DFT results

Ag2VI3O11 (space group Pbca) | RPBE (remark: it relaxed far from the starting structure) | unit-cell parameter a 7.423 angstrom | b lattice parameter 41.635 angstrom | length of lattice vector c 9.541 angstrom
CsCl-type CoHf | HSE06 | unit-cell parameter a 3.207 angstrom [measured: a = 3.165 Å (primitive cubic, powder, mechanically alloyed)]
hexagonal Sc₅Si₃ (scandium silicide) (space group P6₃/mcm) | vdW-DF-cx | unit-cell parameter a 7.842 angstrom | length of lattice vector c 5.762 angstrom [measured: a = 7.861, c = 5.812 Å (cell quoted from ICSD entry 23932)]
1T-titanium(IV) selenide (space group P3̄m1) | optB88-vdW | unit-cell parameter a 3.551 angstrom | length of lattice vector c 6.083 angstrom [measured: a = 3.54, c = 6.007 Å (hexagonal)]
olivine cadmium orthogermanate | LDA | unit-cell parameter a 11.013 angstrom | b lattice parameter 6.489 angstrom | length of lattice vector c 5.160 angstrom [measured: a = 11.12, b = 6.57, c = 5.19 Å (diffraction, on the paper's own axes)]
orthorhombic Ba₃Cs₂O₁₄P₄ (space group P2₁2₁2₁) | optB88-vdW | unit-cell parameter a 9.024 angstrom | b lattice parameter 9.584 angstrom | length of lattice vector c 18.781 angstrom [measured: a = 9.017, b = 9.606, c = 18.689 Å (296 K, diffraction, on the paper's own axes)]
α-quartz germanium(IV) oxide | LAK | unit-cell parameter a 5.023 angstrom | length of lattice vector c 5.696 angstrom [measured: a = 4.972, c = 5.648 Å (quartz type)]
smithsonite (ZnCO3) (space group R-3c) | HSE06+D3 | unit-cell parameter a 4.643 angstrom | length of lattice vector c 14.951 angstrom [measured: a = 4.651, c = 14.977 Å (smithsonite)]
tetragonal O₅S₂Sm₂Ti₂ (space group I4/mmm) | vdW-DF-cx | unit-cell parameter a 3.809 angstrom | length of lattice vector c 22.921 angstrom [measured: a = 3.819, c = 22.964 Å (diffraction)]
A15 niobium-three-tin | rev-vdW-DF2 | unit-cell parameter a 5.288 angstrom [measured: a = 5.273 Å (diffraction)]
orthorhombic Cs₂Cd₃Te₄ (cesium cadmium telluride) (space group Ibam) | r2SCAN+D4 | unit-cell parameter a 6.757 angstrom | b lattice parameter 13.181 angstrom | length of lattice vector c 15.616 angstrom [measured: a = 6.667, b = 13.01, c = 15.39 Å (diffraction, on the paper's own axes)]
K3SmGa3B12S12I (space group P6322) | r2SCANh | unit-cell parameter a 12.917 angstrom | length of lattice vector c 9.313 angstrom [measured: a = 12.921, c = 9.318 Å (293 K, diffraction)]
H4B2O4 (space group P21/c) | BEEF-vdW | unit-cell parameter a 8.160 angstrom | b lattice parameter 7.837 angstrom | length of lattice vector c 7.394 angstrom | unit-cell angle β 119.59 °
L12 ScPt3 (space group Pm-3m) | r2SCAN | unit-cell parameter a 3.985 angstrom [measured: a = 3.958 Å (ordered Cu3Au type)]
CsCl-type thallium monobromide (space group Pm3̄m) | LDA | unit-cell parameter a 3.839 angstrom [measured: a = 3.97 Å (cubic)]
BaTiSi3O9 (space group P-6c2) | r2SCAN | unit-cell parameter a 6.653 angstrom | length of lattice vector c 9.797 angstrom [measured: a = 6.643, c = 9.757 Å (benitoite)]
monoclinic hexavanadium tridecaoxide (space group C2/m) | BEEF-vdW | unit-cell parameter a 11.992 angstrom | b lattice parameter 3.673 angstrom | length of lattice vector c 10.381 angstrom | unit-cell angle β 100.73 ° [measured: a = 11.922, b = 3.68, c = 10.138 Å (on the paper's own axes)]
monoclinic B₃Ba₆BiS₁₂ (space group P2₁/c) | PBEsol | unit-cell parameter a 12.767 angstrom | b lattice parameter 20.934 angstrom | length of lattice vector c 8.254 angstrom | unit-cell angle β 101.49 °
orthorhombic LaPt intermetallic (space group Cmcm) | AM05 | unit-cell parameter a 3.934 angstrom | b lattice parameter 10.974 angstrom | length of lattice vector c 4.506 angstrom [measured: a = 3.974, b = 11.037, c = 4.558 Å (on the paper's own axes)]
hcp Ho (space group P63/mmc) | RPBE | unit-cell parameter a 3.654 angstrom | length of lattice vector c 5.674 angstrom [measured: a = 3.577, c = 5.616 Å (diffraction)]
monoclinic B2S3 (space group P21/c) | vdW-DF3-opt2 | unit-cell parameter a 3.887 angstrom | b lattice parameter 10.711 angstrom | length of lattice vector c 18.593 angstrom | unit-cell angle β 98.42 °
monoclinic calcium metavanadate (space group C2/m) | r2SCAN+D3 | unit-cell parameter a 9.812 angstrom | b lattice parameter 3.630 angstrom | length of lattice vector c 7.099 angstrom | unit-cell angle β 104.69 ° [measured: a = 10.063, b = 3.674, c = 7.04 Å (powder, synchrotron X-ray diffraction, on the paper's own axes)]
beta-Na2S2 (space group P63/mmc) | r2SCAN | unit-cell parameter a 4.469 angstrom | length of lattice vector c 10.222 angstrom [measured: a = 4.494, c = 10.228 Å (β, Li2O2 type, X-ray diffraction)]
face-centered cubic palladium | revPBE+D3 | unit-cell parameter a 3.865 angstrom [measured: a = 3.88 Å]
chalcopyrite zinc germanium diarsenide (space group I4̄2d) | HSE06 | unit-cell parameter a 5.698 angstrom | length of lattice vector c 11.234 angstrom [measured: a = 5.672, c = 11.153 Å (chalcopyrite, 298 K)]
orthorhombic GaGd₄S₉Sb (space group Aea2) | PBE+D3 | unit-cell parameter a 13.483 angstrom | b lattice parameter 13.777 angstrom | length of lattice vector c 13.973 angstrom [measured: a = 13.573, b = 13.896, c = 14.098 Å (293 K, diffraction, on the paper's own axes)]
monoclinic osmium tetraoxide (space group C2/c) | rVV10 | unit-cell parameter a 9.259 angstrom | b lattice parameter 4.409 angstrom | length of lattice vector c 8.436 angstrom | unit-cell angle β 116.56 °
trigonal trimagnesium diantimonide (space group P3̄m1) | LDA | unit-cell parameter a 4.500 angstrom | length of lattice vector c 7.110 angstrom [measured: a = 4.57, c = 7.23 Å (La2O3 type (D5_2))]
mullite-type Bi₂Fe₄O₉ | r2SCAN | unit-cell parameter a 8.012 angstrom | b lattice parameter 8.450 angstrom | length of lattice vector c 6.006 angstrom [measured: a = 7.976, b = 8.444, c = 6.006 Å (orthorhombic Pbam, 300 K, neutron powder diffraction, on the paper's own axes)]
Ni2TiIn (space group Fm-3m) | AM05 | unit-cell parameter a 6.033 angstrom [measured: a = 6.099 Å (Cu2MnAl type)]
monoclinic Cl₇Nb₃Se₅ (space group P2₁/m) | vdW-DF2 | unit-cell parameter a 7.987 angstrom | b lattice parameter 13.104 angstrom | length of lattice vector c 8.266 angstrom | unit-cell angle β 106.31 °
hexagonal Ga₃Ge₂Nd₃O₁₀S₃ (space group P6̄2c) | r2SCAN+rVV10 | unit-cell parameter a 10.014 angstrom | length of lattice vector c 7.333 angstrom [measured: a = 10.016, c = 7.337 Å (hexagonal, single crystal)]